DFT results

## rock-salt AsY in Fm-3m
PET-OMat-S (machine-learned potential) results
volume: 24.8 Å³ per atom
experiment: volume = 24.21 Å³/atom (diffraction)

## B6La in Pm-3m
PET-OMAD-S (machine-learned potential) results
volume: 10.3 Å³ per atom
experiment: volume = 10.26 Å³/atom (diffraction)

## Al3As4Ga in R3m
PET-OMAD-S (machine-learned potential) results
volume: 22.9 Å³ per atom

## rock-salt FRb in Fm-3m
DFT-PBEsol results
volume: 22.1 Å³ per atom
experiment: volume = 22.43 Å³/atom (diffraction)

## CuAu-I AlAs2Ga, uniaxial strain ε = -0.8% along [001]
DFT-PBEsol results
volume: 22.7 Å³ per atom

## Al4OsRu3 in Im-3m
DFT-PBEsol results
volume: 13.3 Å³ per atom

## wurtzite CdS in P63mc, at 4 GPa
DFT-PBEsol results
volume: 23.4 Å³ per atom
experiment: CdS (P63mc) at ambient pressure: volume = 25.12 Å³/atom (diffraction)

## 4H-Ag in P63/mmc, pressure: 5 GPa
DFT-r2SCAN results
volume: 16.6 Å³ per atom
experiment: Ag (P63/mmc) at ambient pressure: volume = 18.04 Å³/atom (diffraction)

## scheelite-type KO4Tc in I41/a
SevenNet-0 (machine-learned potential) results
volume: 18.3 Å³ per atom
experiment: volume = 16.99 Å³/atom (diffraction)

## rock-salt CaTe in Fm-3m, pressure: 0.5 GPa
SevenNet-0+D3(BJ) (machine-learned potential) results
volume: 31.0 Å³ per atom
experiment: CaTe (Fm-3m) at ambient pressure: volume = 31.93 Å³/atom (diffraction)

## otavite (CCdO3) in R-3c, pressure: 6 GPa
DFT (LDA) results
volume: 10.4 Å³ per atom
experiment: CCdO3 (R-3c) at ambient pressure: volume = 11.39 Å³/atom (diffraction)

## AgAlCu in P3m1
DFT-PBEsol results
volume: 14.5 Å³ per atom

## AgCuIn2 in P-3m1
DFT-PBE results
volume: 21.6 Å³ per atom

## FK in Fm-3m, pressure: 15 GPa
DFT-PBEsol results
volume: 14.6 Å³ per atom
experiment: FK (Fm-3m) at ambient pressure: volume = 19.11 Å³/atom (diffraction)

## niccolite (AsNi)
DFT-r2SCAN results
volume: 14.1 Å³ per atom
experiment: volume = 14.07 Å³/atom (diffraction)

## BN in P-6m2, -4.5% biaxial strain in the (0001) plane
DFT (LDA) results
volume: 7.6 Å³ per atom
experiment: unstrained BN (F-43m): volume = 5.91 Å³/atom (diffraction)